* orthorhombic LaLuTa₂N₄O₂ in Fmm2: LC-ωPBE calculated min. direct gap 7.024 eV, median photon energy of the optical transitions 11.65 eV
* NaCl-type SnTe, uniaxial strain ε = +1.5% along [111]: DFT (PBEsol) mean atomic volume 31.0 Å³ per atom [measured: unstrained SnTe (Fm-3m): volume = 31.45 Å³/atom (diffraction)]
* tetragonal MnAuLi in I4mm: PET-OMat-S (machine-learned potential) mean atomic volume 15.7 Å³ per atom
* triclinic Li₇In in P1̄: HISS bulk modulus B0 18 GPa
* rhombohedral Au₆Zn in R3̄, pressurized to 5 GPa: DFT (PBEsol) near-Fermi-level density of states (DOS, window half-width ≈ 0.2 eV) 0.284 states/eV per atom
* Li2CaMgI6 in R3: SevenNet-l3i5 (machine-learned potential) formation energy per atom -1.35 eV atom⁻¹
* scheelite-type BaWO₄ in I4₁/a, under biaxial strain of +2% in the (100) plane: TASK calculated min. direct gap 5.901 eV
* cubic Mn₃Ge in Pm3̄m, +3% strain along [001], no Poisson relaxation: WC near-Fermi-level density of states (DOS, window half-width ≈ 0.2 eV) 1.183 states/eV per atom, avg. Fermi velocity vF 1.828 10⁵ m/s, spin polarization around the Fermi energy 53.81 %, largest local magnetic moment (spin contribution) 1.736 Bohr magnetons, magnetocrystalline anisotropy per atom (positive favours an easy axis over an easy plane) -0.059 meV/atom, volumetric magnetocrystalline anisotropy Kmc (positive for easy axis, negative for easy plane) -0.778 MJ/m³ [measured: unstrained Mn3Ge (D0_22, I4/mmm): magnetic anisotropy constant = 0.91 MJ/m³ (298 K); unstrained Mn3Ge (hexagonal, P63/mmc): ordered moment = 2 μB (for Mn, neutron diffraction)]
* titanite-type CaGe2O5 in C2/c: r2SCAN meta-GGA hole effective mass (harmonic mean over directions) 2.658 m₀, median photon energy of the optical transitions 10.62 eV
* orthorhombic Ag₂InSbSe₄ in F222: SevenNet-0 (machine-learned potential) mean atomic volume 24.0 Å³ per atom
* monoclinic NaO₂I in C2/c: DFT (PBEsol) (remark: doubtful) total (electronic + ionic) dielectric constant 8.6
* monoclinic K₂YBiS₄ in P2/m: r2SCAN meta-GGA isotropic shear modulus μ (Hill approximation) 28.17 GPa, Young's modulus E in the Hill approximation 69.97 GPa, Poisson's ratio (Voigt–Reuss–Hill average) 0.242, longitudinal acoustic velocity (polycrystalline average) 4.584 km/s, transverse elastic wave velocity in the polycrystal 2.675 km/s